Calculated properties

Q: What does HSE06 give for HoTeI (No. 59) (remark: 4f levels left out)?
A: The theoretical band gap is 2.06 eV.

Task: estimate the r²SCAN+rVV10 result for Ag$_{16}$InGa$_8$Al$_7$Te$_{32}$ (No. 82).
Answer: theoretical band gap 1.10 eV

Q: What does HSE06 give for CuAu-ordered AgInSe$_2$?
A: The theoretical band gap is 0.71 eV.
In experiments on AgInSe2 (chalcopyrite, I-42d), the band gap is 1.2 eV (298 K).

Task: estimate the HSE06 result for MoSi$_8$As$_7$S$_8$ (No. 1).
Answer: theoretical band gap 1.40 eV

Task: estimate the DD-RSH-CAM with spin-orbit coupling result for CdZn$_4$Te$_5$ (No. 82).
Answer: theoretical band gap 2.21 eV

Q: What does HSE06 give for PbFCl-type CaBrF (No. 129)?
A: The theoretical band gap is 6.49 eV.

Q: What does HSE06 give for ZnGeAsP (No. 24)?
A: The theoretical band gap is 1.68 eV.

Q: What does r²SCAN give for Sr$_2$PtTe (No. 225)?
A: The theoretical band gap is 1.15 eV.

Task: estimate the r²SCAN result for VFe14Ga (Cmmm).
Answer: theoretical band gap 0.00 eV

Q: What does r²SCAN give for Bi7O5F11 (C2)?
A: The theoretical band gap is 4.51 eV.
Experimentally, it has a band gap of 4.05 eV (UV-vis diffuse reflectance).

Q: What does r²SCAN+rVV10 give for BiP$_5$ (No. 36)?
A: The theoretical band gap is 0.22 eV.

Task: estimate the DD-r²SCANH with spin-orbit coupling result for Cu$_2$Mg$_{28}$GaAlO$_{32}$ (No. 65).
Answer: theoretical band gap 4.18 eV

Task: estimate the PBE0 result for CaHf(BO$_3$)$_2$ (No. 148).
Answer: theoretical band gap 7.75 eV

Task: estimate the HSE06 result for NaGe2N3 (Cmc21).
Answer: theoretical band gap 4.04 eV

Task: estimate the HSE06 result for SrAl$_2$Te$_2$Se$_2$ (No. 66).
Answer: theoretical band gap 2.92 eV

Q: What does HSE06 give for Sr$_5$Bi$_3$O (No. 140)?
A: The theoretical band gap is 0.13 eV.

Task: estimate the HSE06 result for Rh$_3$TlPbS$_2$ (No. 166).
Answer: theoretical band gap 0.00 eV

Task: estimate the evGW0 result for C$_6$O$_3$N$_6$ (No. 176).
Answer: theoretical band gap 5.44 eV

Task: estimate the HSE06 result for Ge3TeSe2 (Cm).
Answer: theoretical band gap 0.63 eV

Task: estimate the HSE06 result for Li2MnI6 (R-3).
Answer: theoretical band gap 0.36 eV

Q: What does HSE06 give for Sc$_2$O$_2$S (No. 194)?
A: The theoretical band gap is 3.16 eV.

Q: What does r²SCAN give for Ag4CdGe2S7 (Cc)?
A: The theoretical band gap is 1.15 eV.

Task: estimate the HSE06 result for Rb$_3$OCl (No. 62).
Answer: theoretical band gap 1.88 eV

Q: What does r²SCAN give for Ca$_3$Y$_2$Si$_3$O$_{12}$ (No. 62)?
A: The theoretical band gap is 5.73 eV.